We ran r2SCAN+rVV10 on neutral V_Al in Sr3AlSb3 (space group Cmce) (at the Al-rich extreme) and found that its defect formation energy is 2.15 eV.
We ran r2SCAN+U on the (001) surface of CuAs2O6 (space group C2/m) and found that its ionization potential is 7.83 eV.
We ran DD-r2SCANH with spin-orbit coupling on wurtz-stannite Ag2CdSiS4 and found that its theoretical band gap is 2.65 eV. In the lab, Ag2CdSiS4 (Pmn21) shows a band gap of 2.56 eV (powder, diffuse reflectance).
When PdPt15Se16 (space group Fmmm) is calculated with r²SCAN, the shear modulus is 25 GPa and the Young's modulus is 69 GPa.
When zirconium molybdate (space group P-31c) is calculated with HSE, the theoretical band gap is 4.49 eV.
We ran r²SCAN on Ti5NbC5 (space group C2/m) and found that its bulk modulus is 235 GPa.
We ran r2SCAN, averaged at 300 K, over all directions on 2H-copper scandium oxide and found that its mean hole mass is 3.23 mₑ.
When sodium silicide (space group C2/c) is calculated with r²SCAN, the density is 1.79 g/cm³, the energy above competing phases is -62 meV/atom and the cohesive energy is 2.94 eV/atom.
When Cl_i in divanadium carbide (space group Pbcn) is calculated with r²SCAN (remark: with one C atom pushed out of its site, with the framework broken), the binding energy of one added Cl atom is -2.23 eV.
When a (10-11)-oriented AgAsS2 surface (space group R-3) is calculated with r²SCAN, the surface energy is 0.18 J/m².
We ran HSE on Ag2In2GeSe6 (space group Cc) and found that its theoretical band gap is 1.36 eV. Measurements on it find a band gap of 1.62 eV (100 K, optical absorption edge).
When LaSiTe3 (space group R-3) is calculated with r²SCAN, the density is 4.82 g/cm³, the energy above competing phases is 74 meV/atom and the cohesive energy is 4.03 eV/atom.
When Ti12Ga3Ge (space group Pmmm) is calculated with r²SCAN, the volume is 16.2 Å³ per atom.
We ran r2SCAN+rVV10 on Cs3Zr2I9 (space group P63/mmc) and found that its volume is 42.5 Å³ per atom. As measured, Cs3Zr2I9 (P63/mmc) has a volume of 42.10 Å³/atom (diffraction).
When interstitial Zn in ZrO2 (space group P42/nmc) is calculated with the study of a defect (r2SCAN, against HSE06's band edges), the defect's formation energy in mid-gap, under the growth that favours it is 2.01 eV and the interstitial's formation energy in mid-gap, from its element is 2.01 eV.
When CuAuS (space group Cmcm) is calculated with r²SCAN, the energy of formation is -0.15 eV per atom.